{"compound": "Nb₂ZrHfO₈", "space_group": "No. 25", "system": "+0.5% equibiaxial strain in (001)", "method": "PET-MAD-S 1.6 (machine-learned potential)", "elastic strain energy [meV per atom]": 0.961, "average in-plane stress (tensile positive) [GPa]": 2.833}
{"compound": "MoWSe₃Te", "system": "two-dimensional (2D) nanosheet, +1.5% in-plane uniaxial strain perpendicular to the shortest lattice vector, other dimensions fixed", "method": "DFT-PBE", "remark": "doubtful", "E_vac − E_VBM [eV]": 5.31}
{"compound": "β-Si₃N₄", "space_group": "No. 176", "system": "[0001] axis strained uniaxially by +2%", "method": "PET-OMat-S (machine-learned potential)", "volume [Å3/atom]": 10.7, "measured": "unstrained Si3N4 (P63/m): volume = 10.40 Å³/atom (295 K, diffraction)"}
{"compound": "Ga₈P₇As", "space_group": "No. 146", "method": "DFT-PBEsol", "length of lattice vector a [angstrom]": 9.452, "lattice constant c [angstrom]": 11.56, "calculated density [g/cc]": 4.730, "average distance from each atom to its closest neighbor [angstrom]": 2.337, "shortest P nearest-neighbour distance [angstrom]": 2.326, "d_max from P to its first coordination shell [angstrom]": 2.412}
{"compound": "zinc-blende AlP", "space_group": "F-43m", "method": "HSE06@PBE", "calculated direct band gap [eV]": 4.157, "measured": "smallest direct gap = 3.63 eV (zincblende, 4 K, optical)"}
{"compound": "Sn₂NiPtZr₂", "space_group": "No. 160", "system": "ε = +3% along [11̄00], all other strain components zero", "method": "DFT-PBE", "orientationally averaged effective hole mass (harmonic average) [mₑ]": 0.536, "elastic strain energy [meV per atom]": 11.51, "uniaxial normal stress (compression negative) [GPa]": 5.836}
{"compound": "YAl2", "space_group": "Fd-3m", "method": "DFT (r2SCAN)", "electronic density of states near the Fermi level (within about 0.2 eV) [states/eV per atom]": 0.576, "modulus of rigidity (Hill average) [GPa]": 66.33, "aggregate Young's modulus Y (VRH) [GPa]": 158.1, "elastic modulus C11 [GPa]": 189.4, "elastic modulus C12 [GPa]": 33.33, "elastic modulus C44 [GPa]": 59.49, "measured": "C11 = 171 GPa"}
{"compound": "Cu₂Sc", "space_group": "No. 191", "system": "under 3 GPa", "method": "SevenNet-0 (machine-learned potential)", "softest optical mode frequency at q = 0 (negative if unstable) [cm^-1]": 72.42}
{"compound": "MoWSe₄", "system": "two-dimensional (2D) nanosheet", "method": "HSE03", "calculated Eg [eV]": 1.92}
{"compound": "Zn4ZrSb2As2", "space_group": "P4/mmm", "system": "-3% biaxial strain in the (001) plane", "method": "DFT-PBEsol", "remark": "doubtful", "elastic strain energy [meV per atom]": 16.73}
{"compound": "TaTiPb₂O₆", "space_group": "No. 123", "method": "SevenNet-l3i5 (machine-learned potential)", "modulus of rigidity (Hill average) [GPa]": 72.33, "aggregate Young's modulus Y (VRH) [GPa]": 188.0, "elastic modulus C11 [GPa]": 306.7, "elastic modulus C12 [GPa]": 103.6, "elastic modulus C13 [GPa]": 91.07, "elastic modulus C33 [GPa]": 235.9}
{"compound": "GeSi₅N₈", "space_group": "No. 82", "system": "+3% equibiaxial strain in (001)", "method": "DFT-PBE", "remark": "doubtful", "orientationally averaged effective hole mass (harmonic average) [mₑ]": 1.436, "elastic strain energy [meV per atom]": 19.28}
{"compound": "MgGeO3", "space_group": "C2/m", "system": "+1.5% uniaxial strain along [100]", "method": "GLLB-SC", "calculated direct band gap [eV]": 5.386, "measured": "unstrained MgGeO3 (Pbca): optical gap = 5.68 eV (polycrystal, 295 K, diffuse reflectance)"}
{"compound": "Mn₂CuAuSb₂", "space_group": "No. 8", "system": "[001] axis strained uniaxially by +1%", "method": "RPBE", "total magnetic moment per atom [μB per atom]": 0.00}
{"compound": "PdLu₄Ge₈", "space_group": "No. 25", "system": "under 10 GPa", "method": "DFT-PBE", "volume [Å3/atom]": 18.2}
{"compound": "TiZrZn₂O₆", "space_group": "No. 12", "system": "-2% equibiaxial strain in (001)", "method": "PET-OMat-S (machine-learned potential)", "volume [Å3/atom]": 12.5}
{"compound": "HgCdSSe", "space_group": "No. 156", "method": "Stillinger-Weber (force field)", "remark": "without LO-TO splitting", "highest optical phonon frequency at Γ [cm^-1]": 345}
{"compound": "AgHZnP₂O₇", "space_group": "No. 2", "system": "lattice parameters set to NaHZnP₂O₇ values", "method": "HSE06@PBE", "calculated Eg [eV]": 4.49}
{"compound": "BiInO3", "space_group": "Pnma", "system": "+2% biaxial strain in the (001) plane", "method": "PBE+D3", "elastic strain energy [meV per atom]": 7.076, "average in-plane stress (tensile positive) [GPa]": 3.876}
{"compound": "Al₂SeS", "space_group": "No. 187", "system": "+4.5% equibiaxial strain in (0001)", "method": "HSE06@PBE", "calculated direct band gap [eV]": 2.171}
{"compound": "Sn₄SiSe₁₀", "space_group": "No. 164", "method": "MACE-MPA-0+D3(BJ) (machine-learned potential)", "K0 [GPa]": 29}
{"compound": "InScN₂", "space_group": "No. 166", "system": "ε = -4.5% along [0001], all other strain components zero", "method": "HSE03", "calculated direct band gap [eV]": 3.866}
{"compound": "ZnCd₅S₅Se", "space_group": "No. 157", "method": "DFT-PBEsol", "remark": "doubtful", "static dielectric constant κ": 9.8}
{"compound": "ScVBr6", "space_group": "P-31m", "method": "optB88-vdW", "electronic density of states near the Fermi level (within about 0.2 eV) [states/eV per atom]": 0.738, "spin polarization ratio near the Fermi energy [%]": 100, "largest atomic spin magnetic moment [μB]": 1.901}
{"compound": "Pt2CoNiSi4", "space_group": "Pm", "method": "DFT (LDA)", "electronic density of states near the Fermi level (within about 0.2 eV) [states/eV per atom]": 0.286}
{"compound": "Ho2Ni15Ge2", "space_group": "R-3m", "method": "DFT-PBE", "length of lattice vector a [angstrom]": 8.309, "lattice constant c [angstrom]": 12.20}
{"compound": "Mo₃WS₄Se₄", "space_group": "No. 6", "system": "-1% equibiaxial strain in (001)", "method": "HSE06@PBE", "calculated direct band gap [eV]": 1.553}
{"compound": "HfTi2SiO8", "space_group": "Pm", "system": "+3% uniaxial strain along [010]", "method": "MACE-MPA-0+D3(BJ) (machine-learned potential)", "volume [Å3/atom]": 10.4}
{"compound": "Ni₃Co₃FeMn", "space_group": "No. 166", "system": "+1.5% equibiaxial strain in (0001)", "method": "MEAM (force field)", "elastic strain energy [meV per atom]": 5.031, "average in-plane stress (tensile positive) [GPa]": 4.625}
{"compound": "MnTiMg₂O₆", "space_group": "No. 123", "method": "DFT-PBEsol", "remark": "not the ground state", "formation energy from the elements [eV per atom]": -2.22}
{"compound": "YMg₂CAs", "space_group": "No. 99", "method": "DFT (r2SCAN)", "electronic density of states near the Fermi level (within about 0.2 eV) [states/eV per atom]": 0.060}
{"compound": "Ti₂Mg₃O₇", "space_group": "No. 36", "method": "MACE-MPA-0 (machine-learned potential)", "formation energy from the elements [eV per atom]": -2.99}